Computed values

compound, symmetry, system, measured, method, remark, result
C5RuSe5, #15, -, -, r2SCAN0, -, theoretical Eg 2.60 eV
Rb2ZnSnTe4, I-42m, -0.5% uniaxial strain along [001], -, DFT-PBEsol, -, electron effective mass m* 0.29 m0
Al5CuAg4, #123, -, -, DFT-r2SCAN, -, reflectance R at λ = 589 nm 74.67 %; 589 nm refractive index 1.591; extinction coefficient at 589 nm 4.292; extinction coefficient at 193 nm 1.671
Co2La, #227, nonmagnetic calculation, -, DFT-PBEsol, -, E − E(FM start) -0.21 meV per Co atom
Al4Ag2CoTa, #123, -, -, MACE-MPA-0 (machine-learned potential), -, K0 132 GPa
ZnHgSTe, #160, -, -, DFT-HSE06, -, electron effective mass m* 0.08 m0
C6H4Te4, #14, -, -, HSE06+D3, -, average Te-site bond length (2 nearest neighbors) 2.093 Å
SnAlRu3Y, #194, +3.6% isotropic strain within the (0001) plane, -, v2-sregTM, -, density of electronic states g(E) within roughly 0.4 eV on either side of the Fermi level 1.117 states/eV per atom
Mo3Te2S2, #12, -, -, MACE-MPA-0 (machine-learned potential), without LO-TO splitting, highest-frequency Γ mode without LO–TO splitting 325 cm⁻¹
C10H8N2Te2, #14, -, -, rVV10, -, mean atomic volume 12.3 Å³ per atom
Cd2Mg4S3Se3, P3m1, -, -, EV93, -, electron effective mass m* 0.24 m0
lithium aluminum disulfide, #160, -, -, r2SCAN50, -, theoretical smallest valence-to-conduction band gap at the same k-point 6.447 eV; median photon energy hν for optical transitions 10.65 eV
Sn4Cu3Au, #164, "+1% [11-20] uniaxial strain, lateral dimensions fixed", -, DFT-r2SCAN, -, mean nearest-neighbor separation 2.625 Å; shortest Sn–neighbor distance in the first coordination shell 2.713 Å; first-shell Sn bond distance (max.) 2.845 Å
hafnium lead carbide, #194, -, -, DFT (LDA), -, density of electronic states g(E) within roughly 0.2 eV on either side of the Fermi level 0.385 states/eV per atom
D019 Co3W, #194, -2.4% isotropic strain within the (0001) plane, -, PBEsol+DMFT, -, theoretical Eg 0.00 eV
C5H4N2O3S2, #2, -, -, DFT (LDA), doubtful: it includes the strain energy of another functional's geometry, formation energy from the elements -0.56 eV/atom
NiCoZr, #63, lattice parameters set to TaCoNi values, -, MACE-MPA-0 (machine-learned potential), -, VRH shear modulus G 57.24 GPa; modulus of elasticity (Hill average) 159.2 GPa; ν_VRH 0.390; longitudinal sound velocity vl (polycrystalline) 6.011 km s⁻¹; S-wave velocity of the polycrystalline material 2.549 km s⁻¹; Debye temperature from elastic constants 363.7 K
MnRhAs, P-62m, spins parallel, MnRhAs (P-62m): volume = 15.02 Å³/atom (diffraction), DFT-r2SCAN, -, mean atomic volume 15.0 Å³ per atom
RuMnSi2, #4, -, -, DFT-PBEsol, -, formation energy from the elements -0.61 eV/atom
AlKSe2, #140, -1.2% isotropic strain within the (001) plane, -, DFT-PBEsol, -, electron effective mass m* 0.21 m0
MoCrAs2, #26, under an applied pressure of 8 GPa, -, HSE12s, -, density of electronic states g(E) within roughly 0.2 eV on either side of the Fermi level 0.378 states/eV per atom
Pd5Mg, P-62m, -, -, DFT-HSE06, -, theoretical Eg 0.00 eV
indium(III) bromide, -, atomically thin sheet, -, DFT-PBEsol, doubtful, hole effective mass mh* harmonically averaged over directions 0.932 m0
Cu7CdO8, #156, -1% isotropic strain within the (0001) plane, -, PET-OMat-S (machine-learned potential), -, mean atomic volume 12.0 Å³ per atom
CeLaCd3Pb3, P-4m2, -2.4% biaxial strain in the (100) plane, -, DFT-PBEsol, -, "density of electronic states g(E) within roughly 0.2 eV on either side of the Fermi level 1.194 states/eV per atom; strain energy 9.706 meV/atom; average in-plane normal stress (+ tensile, − compressive) -2.537 GPa"
LiGaSnSe4, C2, -, -, PET-OMAD-S (machine-learned potential), -, mean atomic volume 25.6 Å³ per atom
Zr3Se5Te, #146, "-4.5% biaxial strain parallel to (0001), zero out-of-plane strain", -, r2SCAN+D3(BJ), -, mean nearest-neighbor separation 2.675 Å; shortest Te–neighbor distance in the first coordination shell 2.861 Å; first-shell Te bond distance (max.) 2.861 Å
Ni2BiSbAs2, P21, -, -, optPBE-vdW, -, density of electronic states g(E) within roughly 0.4 eV on either side of the Fermi level 0.484 states/eV per atom
ZnAgLaSr, #6, -, -, r2SCAN+SOC, -, density of electronic states g(E) within roughly 0.4 eV on either side of the Fermi level 0.884 states/eV per atom
C6H14N2O10, #2, -, -, r2SCAN+D3(BJ), doubtful, electron effective mass m* 5.04 m0
C3H5NSe2, #2, -, -, r2SCAN+D3(BJ), doubtful, electron effective mass m* 2.94 m0
YScAu2Cd2, P4/mmm, +1.5% biaxial strain in the (110) plane, -, DFT-r2SCAN, -, "density of electronic states g(E) within roughly 0.2 eV on either side of the Fermi level 0.447 states/eV per atom; strain energy 4.571 meV/atom; average in-plane normal stress (+ tensile, − compressive) 2.459 GPa"